Calculated properties

NaSbF4 (space group R-3m)
functional: rev-vdW-DF2
remark: doubtful
electron effective mass: 1.48 m_e

gamma-nickel
functional: PET-OMat-S (machine-learned potential)
volume: 10.8 Å³/atom
experiment: volume 10.94 Å³/atom (diffraction)

CuGaSe2 (space group Pmn21)
functional: r2SCAN+D3(BJ)
remark: doubtful: it includes the strain energy of another functional's geometry
energy relative to the I-42d order: 68.21 meV/atom

kesterite-type copper nickel tin sulfide, -2.25% (001) biaxial strain
functional: GGA-PBE
magnetic moment: 0.10 μB/atom

CdZn$_3$O$_4$ (cadmium zinc oxide) (space group Cm), P1 configuration, 46% heteroatomic pairs
functional: SevenNet-0+D3(BJ) (machine-learned potential)
transverse speed of sound in a polycrystal: 2.267 km/s
elastic Debye temperature: 323.2 K

HfZr3C2N2 (space group Cm), +0.75% biaxial strain in the (100) plane
functional: GGA-PBE
lattice constant a: 10.85 Å
lattice constant b: 3.305 Å
lattice constant c: 5.725 Å
density: 8.288 g/cm³
mean distance to the nearest neighbour: 2.314 Å
shortest distance from Zr to its first shell of neighbours: 2.317 Å

BaHgF$_4$ (barium mercury fluoride) (space group R-3m)
functional: DFT-LDA
remark: doubtful
hole mass (harmonic mean over directions): 2.434 m_e

PdNiSi2 (space group P21/m), -1.5% biaxial strain in the (001) plane
functional: GGA-PBEsol
volume: 13.0 Å³/atom

NbNi$_4$Sn intermetallic (space group F-43m), at the lattice parameters of ZrNi$_4$Sn
functional: GGA-PBEsol
mean distance to the nearest neighbour: 2.545 Å
mean distance from the Nb site to its 16 nearest neighbours: 2.864 Å

GdCo$_3$B$_2$ (gadolinium cobalt boride) (space group P6/mmm), +3% [0001] uniaxial strain, lateral dimensions fixed
functional: LDA (VWN)
density of states within about 0.2 eV of the Fermi level: 0.612 states/eV per atom
spin polarisation near the Fermi level: 1.00 %
largest spin moment on one atom: 6.912 μB

GeSi5N8 (space group R-3m)
functional: WC
computed smallest direct gap: 2.286 eV

GeSe, sheet, +0.75% uniaxial strain along a shortest lattice vector
functional: DFT-LDA
lowest optical phonon at the zone centre (negative if imaginary): 73.48 cm⁻¹